First-principles data

DFT (r2SCAN) gives In3Ga3Al2As8 (No. 160) a calculated direct band gap of 0.457 eV. hybrid DFT (HSE06) predicts that KNaTl2I4 (No. 10) (+3% uniaxial strain along [100], other dimensions held) has a calculated direct band gap of 3.577 eV. hybrid DFT (HSE06) predicts that HfZrGe2O8 (No. 8) (at 10 GPa) has a calculated direct band gap of 6.013 eV. r2SCANh gives RbRhS2 (No. 164) a calculated direct band gap of 2.260 eV. DD-RSH-CAM predicts that MgZn2PBr3 (No. 6) (on the lattice of CdZn2PBr3) has a calculated direct band gap of 3.854 eV. HLE17 gives NaCd2GaSe4 (No. 82) a calculated direct band gap of 1.742 eV. HISS predicts that Y4Se3S3 (No. 26) (on the lattice of La4Se3S3) (remark: doubtful: a control may not isolate what it is meant to, or may not be quite as described) has a calculated direct band gap of 2.281 eV. hybrid DFT (HSE06) predicts that CsZn2GaSe4 (No. 23) has a calculated direct band gap of 2.720 eV and a harmonic mean of the directional hole effective masses of 1.123 m₀. hybrid DFT (HSE06) gives Rb2BiSbO4 (C2) (+1.5% uniaxial strain along [100]) a calculated direct band gap of 2.998 eV. hybrid DFT (HSE06) gives SrSnTe2 (No. 8) a calculated direct band gap of 1.095 eV and a harmonic mean of the directional hole effective masses of 0.184 m₀. GW (G₀W₀@r2SCAN) predicts that InAlB2As4 (Pmm2) has a calculated direct band gap of 0.907 eV. hybrid DFT (HSE06) gives CsNaMg2Sb2 (No. 164) (on the lattice of CsNaCd2Sb2) a calculated direct band gap of 1.895 eV. hybrid DFT (HSE06) predicts that CsRbSe (No. 129) (on the lattice of CsKSe) has a calculated direct band gap of 2.885 eV. DD-PBE0 gives Au2In2SeS3 (No. 8) a calculated direct band gap of 3.242 eV. hybrid DFT (HSE06) predicts that Al5Sb3Te3 (No. 25) has a calculated direct band gap of 1.596 eV. r2SCANh predicts that shcherbinaite (V2O5) (-1.5% biaxial strain in the (100) plane) has a calculated direct band gap of 3.286 eV. Experiment gives unstrained V2O5 (Pmmn) a smallest direct gap of 2.3 eV (powder, diffuse reflectance).